formula; space group; system; theory; remark; result; observed
Cu2TlGaSe4; I-42m; -; HSEsol; -; computed min. direct gap 0.309 eV; -
monoclinic Ru5PtAl6; C2/m; -; r2SCAN; -; average volume per atom 13.3 Å^3/atom; -
monoclinic Cu2CdSiSTe2Se; Cm; -; evGW0@r2SCAN; -; computed energy gap 1.00 eV; -
Ba2MgS2I2; I4/mmm; -; MGGAC; -; reciprocal of the direction-averaged inverse hole effective mass 0.898 mₑ; -
MgAu2Se4; I41/a; -; HSE06; -; computed energy gap 0.74 eV; -
trigonal GeSiC; P3m1; -; r2SCAN; -; softest optical mode frequency at q = 0 (negative if unstable) 93.94 cm^-1; -
BaMg3O4; Cmmm; -; LDA; -; computed min. direct gap 2.346 eV; -
rhombohedral In5As4Sb; R3m; uniaxial [11-20] strain of +0.75%; r2SCAN; without LO-TO splitting; highest phonon wavenumber at q = 0 (without LO–TO splitting) 223 cm^-1; -
monoclinic YInGe2O7; C2; -; r2SCAN; doubtful: the cell and its end members may not have kept one structure; enthalpy of mixing ΔH_mix from the C2/m end members In2Ge2O7 and Y2Ge2O7 -2.495 meV/atom; -
tetragonal FeCuN; P4/nmm; P = 12 GPa; CHGNet 0.3.0 (machine-learned potential); -; softest optical mode frequency at q = 0 (negative if unstable) -49.11 cm^-1; -
orthorhombic InGaS3; Cmc2_1; -1.5% isotropic strain within the (010) plane; rVV10; -; average volume per atom 22.7 Å^3/atom; -
tetragonal NiPtCu8; P4/m; -; BEEF-vdW; -; formation energy from the elements -0.04 eV/atom; -
rhombohedral CsLuSSe; R3m; -; MS-B86bl; -; average volume per atom 30.1 Å^3/atom; -
V3MoSi2Ge2; Pmm2; on the lattice of Ti3MoSi2Ge2; SCAN+rVV10; -; electronic DOS in a window of about ±0.2 eV centered on the Fermi energy 0.836 states/eV per atom; -
HgCN2; P21/c; -3% biaxial strain in the (010) plane; rVV10; -; "strain energy 6.257 meV/atom; average in-plane normal stress (+ tensile, − compressive) -2.212 GPa"; -
trigonal RbAu3Te2; P-3m1; -; WC; doubtful: it relaxed to a cell whose proportions differ from the given one's by over 8%; "elastic constant C13 18.46 GPa; elastic constant C33 16.30 GPa; elastic constant C44 23.66 GPa; VRH Poisson's ratio 0.280; polycrystalline longitudinal sound velocity 1.976 km/s; vt (polycrystal) 1.092 km/s"; -
monoclinic CsRb3Tl2Ag2Te4; Pm; in the unit cell of CsRb3Tl2In2Te4; HSE06; -; computed energy gap 1.80 eV; -
tetragonal V2Cu3Zn; P4/mmm; -; PET-OMAD-S (machine-learned potential); -; "GH 54.11 GPa; Young's modulus (Voigt–Reuss–Hill average) 145.5 GPa; elastic constant C11 224.1 GPa; elastic constant C12 102.9 GPa; elastic constant C13 132.6 GPa; elastic constant C33 220.1 GPa"; -
orthorhombic SrLu2O4; Cmcm; -; PBEsol; -; computed min. direct gap 2.959 eV; -
tetragonal BeZnS2; P-4m2; P = 3 GPa; WC; -; computed energy gap 2.85 eV; -
trigonal RbAu3S2; P-3m1; -; mBEEF; -; formation energy from the elements -0.61 eV/atom; -
cubic Sc3TlC; Pm-3m; -; PBEsol; without LO-TO splitting; highest phonon wavenumber at q = 0 (without LO–TO splitting) 458 cm^-1; -
trigonal MgZn3Se3Te; P3m1; -; PET-OMAD-S (machine-learned potential); -; "elastic constant C44 17.26 GPa; VRH Poisson's ratio 0.325; polycrystalline longitudinal sound velocity 4.092 km/s; vt (polycrystal) 2.084 km/s; θD^el 238.7 K"; -
trigonal In3AlPAs3; P3m1; -; r2SCAN; without LO-TO splitting; highest phonon wavenumber at q = 0 (without LO–TO splitting) 369 cm^-1; -
tetrataenite (NiFe); -; uniaxial [100] strain of +3%; PBEsol; -; average volume per atom 11.0 Å^3/atom; unstrained NiFe (P4/mmm): volume 11.49 Å³/atom (diffraction)
tetragonal Sc3Ru2Tl; P4/mmm; in the unit cell of Sc3Ru2Al; rev-vdW-DF2; -; electronic DOS in a window of about ±0.2 eV centered on the Fermi energy 0.420 states/eV per atom; -
monoclinic VSeCl; C2/m; -; PBEsol; -; magnetic moment per atom 0.13 μ_B/atom; -
monoclinic Sr2SnSiGe; Pm; -; vdW-DF3-opt2; -; "electronic DOS in a window of about ±0.4 eV centered on the Fermi energy 0.393 states/eV per atom; enthalpy of mixing ΔH_mix from the Cmmm end members Sr2SnGe2 and Sr2SnSi2 3.206 meV/atom"; -
trigonal Hf2SSe2Te; P3m1; -; r2SCAN+rVV10; doubtful: it includes the strain energy of another functional's geometry; formation energy from the elements -1.48 eV/atom; -
Mg3N2; P63/mmc; +1% biaxial strain in the (0001) plane; r2SCAN; without LO-TO splitting; highest phonon wavenumber at q = 0 (without LO–TO splitting) 706 cm^-1; -
Ge2Si7C; R3m; -; HSE06; -; formation energy from the elements 0.23 eV/atom; -
tetragonal Mg2CuGaSe4; I-42m; uniaxial [110] strain of +0.8%; PBEsol; -; "strain energy 0.293 meV/atom; uniaxial stress (+ tensile, − compressive) 0.493 GPa"; -